Simulation summary

orthorhombic ScTiCu2 (Pmma, #51); SevenNet-l3i5 (machine-learned potential) (remark: doubtful); lowest zone-centre optic mode frequency (negative when imaginary): 130.4 1/cm
ScRhAu2 (P4/mmm); AM05; lowest zone-centre optic mode frequency (negative when imaginary): 100.8 1/cm
orthorhombic molybdenum monoboride, -0.8% isotropic strain within the (001) plane; MACE-MPA-0 (machine-learned potential); lowest zone-centre optic mode frequency (negative when imaginary): 182.2 1/cm
Ti2PdN (P63/mmc); PET-MAD-S 1.6 (machine-learned potential); lowest zone-centre optic mode frequency (negative when imaginary): 59.67 1/cm
orthorhombic alumina (Al2O3) (Cmc2_1, #36), +2% isotropic strain within the (001) plane; DFT (r2SCAN); lowest zone-centre optic mode frequency (negative when imaginary): 174.6 1/cm; lattice thermal conductivity at 300 K, averaged over x, y and z: 41.08 W m⁻¹ K⁻¹; orientation-averaged phonon thermal conductivity at 300 K for isotopically pure material: 41.17 W m⁻¹ K⁻¹ [experimental value: unstrained Al2O3 (alumina): thermal conductivity = 30 W/(m K) (ceramic, 298 K)]
tetragonal Cd2AsI (I-42d, #122), pressure: 3 GPa; DFT (PBEsol); lowest zone-centre optic mode frequency (negative when imaginary): 14.28 1/cm
hexagonal HfAgNiAl (P6_3mc, #186); DFT (PBEsol); lowest zone-centre optic mode frequency (negative when imaginary): 87.28 1/cm; e-ph resistivity at 300 K (I ∥ ab): 30.27 μΩ cm; c-axis ρe-ph at 300 K: 71.24 μΩ cm; λe-ph: 0.359; electron mean free path at 300 K: 4.749 nm
cubic NbRhCu4 (F-43m, #216), pressure: 6 GPa; PET-MAD-S 1.6 (machine-learned potential); lowest zone-centre optic mode frequency (negative when imaginary): 116.5 1/cm
triclinic VS2IBr (P-1, #2); MACE-MPA-0+D3(BJ) (machine-learned potential) (remark: doubtful: it relaxed to a cell whose proportions differ from the given one's by over 8%); lowest zone-centre optic mode frequency (negative when imaginary): 59.34 1/cm
cubic BaAlF6 (Fm-3m, #225); SevenNet-l3i5 (machine-learned potential); lowest zone-centre optic mode frequency (negative when imaginary): -94.15 1/cm
trigonal In6P5Sb (P3m1, #156); DFT (r2SCAN); lowest zone-centre optic mode frequency (negative when imaginary): 27.72 1/cm; lattice thermal conductivity at 300 K, averaged over x, y and z: 17.06 W m⁻¹ K⁻¹; lattice thermal conductivity κ⊥ (normal to c) at 300 K: 20.51 W m⁻¹ K⁻¹; orientation-averaged phonon thermal conductivity at 300 K for isotopically pure material: 17.14 W m⁻¹ K⁻¹
orthorhombic BaMg2O3 (Immm, #71), -0.8% isotropic strain within the (100) plane; DFT (PBEsol); lowest zone-centre optic mode frequency (negative when imaginary): 106.6 1/cm; lattice thermal conductivity at 300 K, averaged over x, y and z: 9.380 W m⁻¹ K⁻¹; orientation-averaged phonon thermal conductivity at 300 K for isotopically pure material: 9.569 W m⁻¹ K⁻¹
monoclinic NbVB8 (C2/m, #12), pressure: 12 GPa; DFT (PBEsol); lowest zone-centre optic mode frequency (negative when imaginary): 244.3 1/cm
tetragonal Hf2MoAg (P4/mmm, #123); PET-MAD-S 1.6 (machine-learned potential); lowest zone-centre optic mode frequency (negative when imaginary): 81.47 1/cm
tetragonal CoNiCd2 (P4/mmm, #123); hybrid DFT (HSE06); lowest zone-centre optic mode frequency (negative when imaginary): 75.60 1/cm
KNa3TiS4 (P-43m); DFT (PBEsol); lowest zone-centre optic mode frequency (negative when imaginary): 50.88 1/cm; relative permittivity εr (electronic contribution, averaged over directions): 2.976; zero-frequency electronic refractive index (directional average): 1.725; optical birefringence (extraordinary minus ordinary): 0.000
tetragonal CaNiPdSi2 (I-4m2, #119); DFT (PBEsol); lowest zone-centre optic mode frequency (negative when imaginary): 136.0 1/cm
rutile GeO2 (P42/mnm), +2% uniaxial strain along [110]; DFT (PBEsol); lowest zone-centre optic mode frequency (negative when imaginary): 153.9 1/cm; relative permittivity εr (electronic contribution, averaged over directions): 4.457; zero-frequency electronic refractive index (directional average): 2.111 [experimental value: unstrained GeO2 (P42/mnm): electronic permittivity = 4.4 (along c); unstrained GeO2 (tetragonal, rutile, P42/mnm): refractive index = 2.05]
trigonal SrMgO2 (P3_121, #152); MACE-MPA-0 (machine-learned potential); lowest zone-centre optic mode frequency (negative when imaginary): 52.66 1/cm
BaO (P63/mmc); DFT (PBEsol); lowest zone-centre optic mode frequency (negative when imaginary): 75.88 1/cm; lattice thermal conductivity at 300 K, averaged over x, y and z: 5.276 W m⁻¹ K⁻¹; lattice thermal conductivity κ⊥ (normal to c) at 300 K: 4.493 W m⁻¹ K⁻¹; c-axis lattice thermal conductivity at 300 K: 6.844 W m⁻¹ K⁻¹; orientation-averaged phonon thermal conductivity at 300 K for isotopically pure material: 5.287 W m⁻¹ K⁻¹ [experimental value: BaO (Fm-3m): thermal conductivity = 2.3 W/(m K) (300 K), thermal conductivity = 3 W/(m K) (ceramic, 298 K)]
trigonal TiNbNi2Zn2 (P-3m1, #164), under uniaxial strain of +2% in the [1-100] direction, other dimensions fixed; DFT (PBEsol); lowest zone-centre optic mode frequency (negative when imaginary): 103.7 1/cm
monoclinic In3GaSe3S (Cm, #8), +0.5% [001] uniaxial strain; HSE06+D3(BJ); lowest zone-centre optic mode frequency (negative when imaginary): 45.25 1/cm
rhombohedral Cu3S2 (R32, #155); DFT (PBEsol); lowest zone-centre optic mode frequency (negative when imaginary): 123.1 1/cm
γ-indium monoselenide (R3m, #160), -3% [1-100] uniaxial strain; r²SCAN+D3(BJ); lowest zone-centre optic mode frequency (negative when imaginary): 39.55 1/cm